First-principles data

HSE03 gives orthorhombic MgSiN$_2$ (in the unit cell of MnSiN$_2$) a calculated band gap of 5.54 eV. Measurements on unstrained MgSiN2 (wurtzite-type superstructure, orthorhombic, Pna21) find a band gap of 5.6 eV (powder, X-ray absorption and emission spectroscopy).

LDA predicts that Ba$_2$ZrTiO$_6$ (space group Fm$\bar{3}$m, cubic) (+3% strain along [001], no Poisson relaxation) has a calculated band gap of 2.24 eV. Measurements on unstrained Ba2ZrTiO6 (alloy, Pm-3m) find a band gap of 3.3 eV (diffuse reflectance).

PW91 predicts that orthorhombic NiGe (uniaxially strained by +0.8% along [100]) has a calculated band gap of 0.00 eV.

rev-vdW-DF2 predicts that PtSn$_4$ (space group Ccce, orthorhombic) ((001)-plane biaxial strain: +1.5%, cell clamped out of plane) has a calculated band gap of 0.00 eV. When unstrained PtSn4 (orthorhombic PtSn4 type, Ccce) is measured, the band gap is 0 eV (metallic, no gap).

PBE0@PBE gives rock-salt CdS a calculated band gap of 1.81 eV. Experiment gives CdS (wurtzite, P63mc) a band gap of 2.5 eV.

HSE06@PBE predicts that Si$_2$GeO$_6$ (space group C222, orthorhombic) (uniaxially strained by +1.6% along [100]) has a calculated band gap of 6.38 eV.

revPBE gives Au$_2$CuInSn (space group P3m1, trigonal) ((11$\bar{2}$0)-plane biaxial strain: -4.5%, cell clamped out of plane) a calculated band gap of 0.00 eV.

HSE06@PBE predicts that WMoSe$_2$Te$_2$ (space group P3m1, trigonal) (applied [11$\bar{2}$0]–[0001] shear of +2.25%) has a calculated band gap of 0.97 eV.

PBE gives In$_2$TeS (space group Ima2, orthorhombic) ((001) biaxial strain, ε = +1.2%) a calculated band gap of 0.00 eV.

r2SCAN gives Sr$_2$NCl (space group R$\bar{3}$m, rhombohedral) a calculated band gap of 2.20 eV.

HSE06@PBE predicts that NaMgAs (space group P4/nmm, tetragonal) has a calculated band gap of 1.73 eV.

r2SCAN gives PbLa$_2$ZrO$_6$ (space group P2$_1$/c, monoclinic) a calculated band gap of 1.29 eV.

HSE06 gives VNCl (space group Cmmm, orthorhombic) (P = 2 GPa) a calculated band gap of 0.00 eV.

rVV10 predicts that TiNbCl6 (space group Fm-3m) (at 1 GPa) has a calculated band gap of 0.00 eV.

PBEsol gives Li6O2ClBr (space group P4/mmm) (+2% biaxial strain in the (001) plane) a calculated band gap of 4.43 eV.

r2SCAN gives Sn$_2$CSi$_5$ (space group Cmm2, orthorhombic) (uniaxially strained by -1.5% along [010]) a calculated band gap of 0.00 eV.

HSE03 predicts that WSe$_3$ (space group P4/nmm, tetragonal) has a calculated band gap of 0.00 eV.

PBE gives GaTaCGe (space group P3m1, trigonal) a calculated band gap of 0.00 eV.

PBE0@PBE predicts that HfSn3O8 (space group C222) (-1.5% biaxial strain in the (001) plane) has a calculated band gap of 5.04 eV.

HSE06+D4 gives In2GaAlO6 (space group Cm) (+3% biaxial strain in the (001) plane, other dimensions held) a calculated band gap of 2.68 eV.

PBE+D2 gives Ti$_2$ZrSnO$_8$ (space group I$\bar{4}$, tetragonal) (uniaxially strained by +2.4% along [001]) a calculated band gap of 2.43 eV.

HSE06 predicts that Ge$_5$S$_2$Se$_3$ (space group C2/m, monoclinic) has a calculated band gap of 0.16 eV.

LAK gives HfTiO$_4$ (space group Pnc2, orthorhombic) ((001) biaxial strain, ε = +1.2%) a calculated band gap of 3.58 eV. Experiment gives HfTiO4 (orthorhombic, Pbcn) an optical gap of 3.42 eV (nanostructure, nanocrystalline sputtered film, allowed indirect transition, optical transmission).

HSE06@PBE gives a nanosheet of CdI$_2$ (both in-plane lattice constants changed by +2%) a calculated band gap of 3.42 eV.